First-principles data

Q: What does MS0 give for trigonal Sc3As2S (space group P-3m1, no. 164) (+3.6% (0001) biaxial strain)?
A: The density of states within about 0.2 eV of the Fermi level is 0.312 states/eV per atom, the energy relative to the unstrained cell is 24.14 meV/atom and the mean in-plane stress, positive in tension is 5.800 GPa.

Q: What does LDA give for RbBrF2 (space group P63/mmc)?
A: The volume is 24.5 Å³ per atom.

Task: estimate the PBEsol result for trigonal RbSnAs (space group P3m1, no. 156).
Answer: elastic Debye temperature 185.0 K

Q: What does LDA give for tetragonal Mn2GeTe4 (space group I-42m, no. 121)?
A: The net magnetic moment is 0.00 μB per atom.

Task: estimate the HSE06 result for hexagonal Zr4GaN2S (space group P-6m2, no. 187).
Answer: theoretical band gap 0.00 eV

Q: What does TPSSh give for cubic TiRhCuSn (space group F-43m, no. 216)?
A: The theoretical band gap is 0.39 eV.

Q: What does r2SCAN give for Li6NBr3 (space group P-3m1)?
A: The volume is 16.1 Å³ per atom.
In the lab, Li6NBr3 (Fm-3m) shows a volume of 17.59 Å³/atom (diffraction).

Task: estimate the PBEsol result for cubic K2ZrTaO6 (space group Fm-3m, no. 225).
Answer: lowest optical phonon at the zone centre (negative if imaginary) 141.1 cm⁻¹

Task: estimate the r2SCAN result for tetragonal TaRu2Si (space group P4/mmm, no. 123).
Answer: density 12.19 g/cm³, mean distance to the nearest neighbour 2.578 Å, lattice constant a 2.951 Å, lattice constant c 6.430 Å and mean distance from the Ta site to its 12 nearest neighbours 2.824 Å

Q: What does r2SCAN give for CsAuCdSe2 (space group Cmme) (-0.75% biaxial strain in the (001) plane)?
A: The lattice constant a is 6.728 Å, the lattice constant b is 14.30 Å, the lattice constant c is 6.490 Å, the density is 6.384 g/cm³, the mean distance to the nearest neighbour is 2.749 Å and the shortest distance from Cd to its first shell of neighbours is 2.701 Å.

Task: estimate the PBEsol result for tetragonal Al2SbBi (space group I-42d, no. 122).
Answer: lowest optical phonon at the zone centre (negative if imaginary) 46.17 cm⁻¹

Q: What does HSE06 give for monoclinic FeNi2Se4 (space group C2/m, no. 12) (remark: doubtful)?
A: The largest spin moment on one atom is 3.649 μB.

Q: What does PBEsol give for orthorhombic CaSnS3 (space group Pnma, no. 62) (remark: without LO-TO splitting)?
A: The highest zone-center phonon frequency is 322 cm⁻¹.

Q: What does HISS+SOC give for L12 titanium trialuminide (remark: without LO-TO splitting)?
A: The highest zone-center phonon frequency is 364 cm⁻¹.

Task: estimate the PBEsol result for La2PtZn (space group Amm2).
Answer: density of states within about 0.2 eV of the Fermi level 0.965 states/eV per atom, mean Fermi velocity 2.626 10⁵ m/s, shear modulus (Hill average) 14.75 GPa, Young's modulus (Hill average) 40.95 GPa, Drude plasma energy (mean over directions) 2.987 eV and resistivity times mean free path, ρλ (mean over directions) 18.18 10⁻¹⁶ Ω m²

Task: estimate the r2SCAN result for orthorhombic Pb3SnS2Se2 (space group Cmmm, no. 65) (2 GPa) (remark: without LO-TO splitting).
Answer: highest zone-center phonon frequency 227 cm⁻¹

Task: estimate the PBEsol result for tetragonal GaAl2BN4 (space group I-4, no. 82) (2 GPa).
Answer: theoretical smallest direct gap 2.992 eV

Q: What does PBEsol give for cubic Nb3As (space group Pm-3n, no. 223)?
A: The lowest optical phonon at the zone centre (negative if imaginary) is 141.7 cm⁻¹, the electron-phonon coupling constant λ is 0.373 and the electrons' mean free path at 300 K is 5.402 nm.

Task: estimate the PET-OMAD-S (machine-learned potential) result for trigonal MgZn3Se3Te (space group P3m1, no. 156) (+0.5% (11-20) biaxial strain).
Answer: energy relative to the unstrained cell 0.353 meV/atom and mean in-plane stress, positive in tension 0.461 GPa

Q: What does PBEsol give for Ga4AlBP6 (space group P3m1) (remark: doubtful)?
A: The static dielectric constant is 12.1.

Task: estimate the HSE06 result for trigonal Hf3Pt2SSe9 (space group P3m1, no. 156) (under uniaxial strain of -1% in the [1-100] direction).
Answer: theoretical smallest direct gap 1.645 eV

Q: What does r2SCAN give for tetragonal ScSb2 (space group I4/mcm, no. 140)?
A: The resistivity times mean free path, ρλ (along c) is 9.639 10⁻¹⁶ Ω m².

Q: What does PET-OMAD-S (machine-learned potential) give for tetragonal La2W4SiGe3C2 (space group I4mm, no. 107)?
A: The volume is 16.6 Å³ per atom.

Task: estimate the r2SCAN result for monoclinic Ta3MoAs4 (space group C2, no. 5).
Answer: formation energy -0.53 eV per atom